DFT results

[GLLB-SC] trigonal AlGa7N8 (space group P3m1), (0001) in-plane biaxial strain of +1%: computed electronic band gap = 3.4 eV
[LDA] CuAu-ordered GaAlAs2 (space group P-4m2), +2% uniaxial strain along [001] (remark: doubtful): static ε_r = 14
[PBEsol] orthorhombic Ta2O5 (space group Pmmn): formation energy from the elements = -2.9 eV per atom [observed: Ta2O5 (phase not stated): formation enthalpy = -2090 kJ/mol (298 K)]
[MACE-MPA-0 (machine-learned potential)] trigonal HfZr2C3 (space group P-3m1): formation energy from the elements = -0.9 eV per atom
[HSE06@PBE] trigonal Zn5CdS3Se3 (space group P3m1), +1.5% shear, axes [1-100] and [11-20]: computed electronic band gap = 2.1 eV
[PBE] orthorhombic MoWLa2N6 (space group Pmm2), -1.2% [010] uniaxial strain: distance from N to its farthest first-shell neighbor = 2.016 Å, mean transverse normal strain = 0.735 %
[rev-vdW-DF2] Sn5C4Ge (space group R3m): density ρ = 6.451 g/cc, mean nearest-neighbour (NN) spacing = 2.245 Å, a = 3.670 Å, unit-cell edge length c = 47.29 Å, mean first-shell distance at the Sn site = 2.225 Å
[PBE] fluorite-type NiSi2, +3.6% [001] uniaxial strain: electronic density of states near the Fermi level (within about 0.2 eV) = 0.302 states/eV per atom, average v_F = 6.858 10⁵ m/s, strain energy E_s = 4.121 meV atom⁻¹, uniaxial stress (tension positive) = 2.666 GPa
[LDA] Li2SeO3 (space group Cc): static ε_r = 8
[PBEsol] hexagonal CdTe, (0001) in-plane biaxial strain of -1%: minimum optical phonon frequency ω_min at the Γ point (imaginary modes negative) = 26.83 cm-1
[r²SCAN] cubic MnKF3: atomic volume = 15 Å3/atom [observed: volume = 14.66 Å³/atom (190 K, diffraction)]
[PBEsol] rock-salt PbTe, (111) in-plane biaxial strain of +0.8%: atomic volume = 33 Å3/atom [observed: unstrained PbTe (Fm-3m): volume = 33.90 Å³/atom (diffraction)]
[LAK] MoVS4 (space group P-3m1), +1% uniaxial strain along [1-100]: magnetic moment = 0.2 μB per atom
[PBE] trigonal In9MgLa2 (space group P-3m1), (0001) in-plane biaxial strain of +3%: atomic volume = 28 Å3/atom
[rVV10] monoclinic Ga3AsP2O12 (space group C2), (100) in-plane biaxial strain of +1.6%: computed electronic band gap = 3.7 eV
[PET-MAD-S 1.6 (machine-learned potential)] orthorhombic TaInO4 (space group Cmmm), (100) in-plane biaxial strain of -1%: atomic volume = 12 Å3/atom [observed: unstrained TaInO4 (P2/c): volume = 11.98 Å³/atom (diffraction)]
[PBE+D3(BJ)] orthorhombic InOBr (space group Pmmn), uniaxially strained by +4.5% along [010], zero transverse strain (remark: without LO-TO splitting): highest Γ-point phonon frequency = 521 cm-1
[SevenNet-l3i5 (machine-learned potential)] monoclinic Sn2CdZnO6 (space group Cm): polycrystalline shear modulus in the Voigt-Reuss-Hill approximation = 29.11 GPa, modulus of elasticity (Hill average) = 74.47 GPa, VRH Poisson's ratio = 0.279, longitudinal sound velocity v_l (polycrystalline) = 3.956 km/s, polycrystalline transverse sound velocity = 2.189 km/s, Debye temperature (elastic) = 301.4 K
[HSE06@PBE] monoclinic HfO2 (space group P21/c), +1.2% biaxial strain in the (001) plane: computed minimum vertical band gap = 5.947 eV [observed: unstrained HfO2 (monoclinic, P21/c): smallest direct gap = 5.61 eV (powder, 300 K, diffuse reflectance)]
[PET-OMAD-S (machine-learned potential)] monoclinic W2V4RuTiO20 (space group Pm), +1.2% [001] uniaxial strain: strain energy E_s = 0.649 meV atom⁻¹, uniaxial stress (tension positive) = 1.187 GPa
[EAM (force field)] L12 Ag3Au (space group Pm-3m): atomic volume = 17 Å3/atom
[PBEsol] rhombohedral BiNbLi2O6 (space group R3), (0001)-plane biaxial strain: -3%, cell clamped out of plane: strain energy E_s = 18.28 meV atom⁻¹, average in-plane stress (σ_xx + σ_yy)/2 (tensile > 0) = -8.151 GPa
[PBE] Ta2RuN3 (space group P-62m): (ρλ)_c = 9.933 10⁻¹⁶ Ω m²
[Stillinger-Weber (force field)] CdHgSTe (space group Pmm2), +0.5% biaxial strain in the (001) plane: atomic volume = 29 Å3/atom